Computed values

Formula; Symmetry; System; measured; Functional; Remark; Result
tetragonal Sn2Pb3Se2Te3; I4mm, No. 107; +3% uniaxial strain parallel to [110]; -; PBEsol; doubtful: the k-points may have missed a band edge, or a crossing of bands; calculated lowest direct band-gap energy E_dir 0.308 eV
tetragonal ordered Hf0.25Ti0.75; P4/mmm, No. 123; +6.75% shear deformation between [110] and [001]; -; PBE; without LO-TO splitting; top zone-centre optical mode 224 cm⁻¹
MnP-type PtSi; -; +1.6% uniaxial strain parallel to [001]; unstrained PtSi (Pnma): volume 14.95 Å³/atom (diffraction); PET-OMAD-S (machine-learned potential); -; atomic volume 14.9 A^3/atom
alpha-Bi2SeO5; -; -; -; PBE0; doubtful: the step to a band edge, which was taken from another method's bands, may not hold here; calculated electronic band gap 4.66 eV
rhombohedral Ti2AlCuO6; R3, No. 146; +2.4% equibiaxial strain in (0001); -; r²SCAN+D3(BJ); -; lowest optical-branch frequency at the BZ center (negative for an imaginary mode) 82.10 cm⁻¹
trigonal Ga3NPAs; P3m1, No. 156; -; -; PBE; -; formation energy -0.18 eV/atom
VNbO4; Pc; +0.8% biaxial strain in the (001) plane; -; PBEsol; -; "a-axis length 5.579 angstrom; b-axis lattice constant 4.737 angstrom; cell length c 5.518 angstrom; mass per unit volume 5.266 g cm⁻³; ⟨dNN⟩ 1.936 angstrom; shortest Nb–neighbor distance in the first coordination shell 1.923 angstrom"
trigonal Al2GaP3; P3m1, No. 156; -; -; PBE+D3(BJ); -; atomic volume 20.4 A^3/atom
hexagonal PdCo; P-6m2, No. 187; -2.4% uniaxial strain parallel to [11-20]; -; PBEsol; -; avg. transverse strain εT 0.730 %
tetragonal NbLaO4; P-4m2, No. 115; -; NbLaO4 (C2/c): volume 13.95 Å³/atom (diffraction); PBE; -; atomic volume 12.8 A^3/atom
monoclinic ordered Cd0.5Hg0.5I2; C2/m, No. 12; -; -; PBE+D3(BJ); -; average electron effective mass 0.45 m0
tetragonal TiSrO3; I4/mcm, No. 140; +2% axial strain along [001] at fixed cross-section; -; PBEsol; -; "total energy per atom referenced to zero strain 4.744 meV/atom; tension-positive uniaxial stress 6.242 GPa"
L12 Pd3Au; Pm-3m; -; -; LDA; -; "density of electronic states g(E) within roughly 0.2 eV on either side of the Fermi level 1.194 states/eV per atom; ⟨vF⟩ 3.070 10⁵ m/s"
tetragonal SiS2; -; -1.5% equibiaxial strain in (001); -; LDA; -; low-frequency dielectric constant 8.3
MgNiAsCl; P-6m2; -; -; PET-OMat-S (machine-learned potential); -; formation energy -0.24 eV/atom
orthorhombic Sn5CrNb5; Immm, No. 71; -; -; PBE; -; formation energy -0.03 eV/atom
monoclinic AlTiIn4As5P; Cm, No. 8; -; -; PBE; -; mean Ti-site bond distance (CN = 4) 2.533 angstrom
trigonal Zn2MgO3; P3m1, No. 156; -3% (0001) biaxial strain, out-of-plane dimension fixed; -; PBEsol; without LO-TO splitting; top zone-centre optical mode 674 cm⁻¹
AlBN2; R3; -; -; PBE+D3(BJ); -; average electron effective mass 0.50 m0
L21 MnCo2Ti; -; -; -; LDA; -; formation energy -0.22 eV/atom
hexagonal InSbS2; P-6m2, No. 187; -; -; PBEsol; -; formation energy -0.06 eV/atom
orthorhombic Ti2N2S; Cmc2_1, No. 36; at 4 gigapascals; -; HSE06; -; calculated electronic band gap 2.31 eV
hexagonal AuLi2P; P6_3/mmc, No. 194; +1.2% equibiaxial strain in (0001); -; PBEsol; -; lowest optical-branch frequency at the BZ center (negative for an imaginary mode) 30.56 cm⁻¹
EuAgHg; Pnma; -; -; PBE+U; -; atomic volume 27.1 A^3/atom
monoclinic TiTa2C3; C2/m, No. 12; -3% uniaxial strain parallel to [100]; -; PBE; -; atomic volume 10.7 A^3/atom
hexagonal SnCuNi2; P-6m2, No. 187; -; SnCuNi2 (Fm-3m): volume 13.05 Å³/atom (diffraction); RPBE; -; atomic volume 16.1 A^3/atom
MgZnO2; R-3m; -1% biaxial strain in the (0001) plane; -; rigid-ion Morse (force field); -; lowest optical-branch frequency at the BZ center (negative for an imaginary mode) 203.3 cm⁻¹
orthorhombic ZnNaF3; Pnma, No. 62; -3% equibiaxial strain in (001); -; PBEsol; doubtful; harmonic average of the effective mass of holes over crystal directions 1.696 m0
Cs2PtH3F3; Fmm2; -; -; PBEsol; -; formation energy -1.34 eV/atom
β-quartz GeO2; -; -; GeO2 (P42/mnm): volume 9.23 Å³/atom (diffraction); MACE-MPA-0 (machine-learned potential); -; atomic volume 16.8 A^3/atom
Zn4S3Te; Cm; -; -; PBE+D3(BJ); doubtful: it includes the strain energy of another functional's geometry; formation energy -0.68 eV/atom
trigonal ordered HfS0.4Se1.6; P-3m1, No. 164; +1.5% equibiaxial strain in (0001); unstrained HfS0.4Se1.6 (alloy, CdI2-type layered hexagonal, P-3m1): band gap 1.35 eV (300 K, optical absorption); PBE; -; calculated electronic band gap 0.52 eV